First-principles data

With r2SCAN, we obtain for NiRhAl3 intermetallic (space group Cmcm, No. 63) an average volume per atom of 13.2 Å³ per atom.
Measurements on ZrNi2Si2 (I4/mmm) find a volume of 13.61 Å³/atom (diffraction). With r2SCAN, we obtain for ZrNi2Si2 (space group I4/mmm) an average volume per atom of 13.6 Å³ per atom.
With PET-OMat-S (machine-learned potential), we obtain for PbMg3SSe3 (space group Pmm2) an average volume per atom of 28.7 Å³ per atom.
As measured, Na (Im-3m) has a volume of 37.98 Å³/atom (78 K, diffraction). With HISS, we obtain for body-centered cubic elemental sodium an average volume per atom of 38.7 Å³ per atom.
With GFN1-xTB (tight binding), we obtain for B2PN (space group Amm2, No. 38) (remark: doubtful: it relaxed to a cell whose proportions differ from the given one's by over 8%) an average volume per atom of 11.8 Å³ per atom.
With mBEEF, we obtain for Ca2Ir intermetallic (space group Fm-3m, No. 225) an average volume per atom of 27.6 Å³ per atom.
Calculations on TiNbGaAl (space group Pmmm) (-1% biaxial strain in the (100) plane) with optB86b-vdW yield an average volume per atom of 15.9 Å³ per atom.
Calculations on MgCu2GeTe4 (space group I-42m, No. 121) (at p = 6 GPa) with HISS yield an average volume per atom of 25.8 Å³ per atom.
With SOGGA, we obtain for Mg2CaBN3 (space group P63/mmc, No. 194) an average volume per atom of 14.1 Å³ per atom.
With LDA, we obtain for the rubidium strontium bismuth bromide RbSrBiBr6 (space group P312, No. 149) an average volume per atom of 37.0 Å³ per atom.
With LDA, we obtain for Mo6IrCu intermetallic (space group P4/mmm, No. 123) an average volume per atom of 14.3 Å³ per atom.
Calculations on Ge2Si5C (space group Pmm2, No. 25) with PBEsol yield an average volume per atom of 17.9 Å³ per atom.
Calculations on the magnesium cadmium sulfide MgCdS2 (space group P-4m2, No. 115) ((001) in-plane biaxial strain of -3.6%) with BLYP yield an average volume per atom of 24.8 Å³ per atom.
With r²SCAN+SOC, we obtain for SrMgAu2Sn2 intermetallic (space group P-3m1, No. 164) an average volume per atom of 23.9 Å³ per atom.
Calculations on the rubidium sodium magnesium arsenide RbNaMg2As2 (space group P4mm, No. 99) with PBEsol yield an average volume per atom of 26.3 Å³ per atom.
Calculations on MgAuZn2 intermetallic (space group I4/mmm, No. 139) with SCAN yield an average volume per atom of 15.1 Å³ per atom.